DFT results

crystal	space group	system	experiment	functional	result
CsBrF2	No. 166	-	-	DD-RSH-CAM	calculated smallest direct gap 8.202 eV
ZnGaAlS4	I-4	-2.4% biaxial strain in the (001) plane	-	MACE-MPA-0 (machine-learned potential)	volume 21.1 Å³ per atom
Ti2SbBi	No. 166	-	-	DFT-PBEsol	calculated band gap 0.00 eV
PbSnMgTe3	Imm2	+3% biaxial strain in the (100) plane, other dimensions held	-	DFT-HSE06	mean distance to the nearest neighbour 3.072 Å; shortest distance from Sn to its first shell of neighbours 3.075 Å; longest distance from Sn to its first shell of neighbours 3.413 Å
In4C2SSe	No. 82	-	-	DFT-r2SCAN	density 5.759 g/cm³; mean distance to the nearest neighbour 2.305 Å; lattice constant a 5.641 Å; lattice constant c 10.77 Å; mean distance from the In site to its 2 nearest neighbours 2.181 Å
C6H8N3O5Re	No. 2	-	-	optB88-vdW	calculated smallest direct gap 3.292 eV
Pb2CuWO6	Fm-3m	-	-	DFT-PBEsol	volume 12.5 Å³ per atom
Ni2Ge	P-62m	-	Ni2Ge (Pnma): formation enthalpy = -110.1 kJ/mol	r2SCAN+rVV10	energy of formation -0.27 eV per atom
Cd3Cu3TeS3Se2	No. 8	-	-	DFT-r2SCAN	density 5.403 g/cm³; mean distance to the nearest neighbour 2.367 Å; lattice constant a 17.58 Å; lattice constant b 3.990 Å; lattice constant c 8.158 Å; β of the conventional cell 102.3 °
HfSiSe	P4/nmm	-1% biaxial strain in the (100) plane	unstrained HfSiSe (P4/nmm): volume = 18.27 Å³/atom (diffraction)	DFT-PBEsol	volume 17.3 Å³ per atom
Ga2AlPSe3	Cm	-	-	PET-MAD-S 1.6 (machine-learned potential)	shear modulus (Hill average) 30.17 GPa; Young's modulus (Hill average) 74.36 GPa; Poisson's ratio (Hill average) 0.232; longitudinal speed of sound in a polycrystal 4.452 km/s; transverse speed of sound in a polycrystal 2.629 km/s; elastic Debye temperature 302.3 K
TlInF6	No. 148	-	-	DFT-PBEsol	shear modulus (Hill average) 16.25 GPa; Young's modulus (Hill average) 37.42 GPa; elastic constant C11 32.86 GPa; elastic constant C12 -2.96 GPa; elastic constant C13 20.09 GPa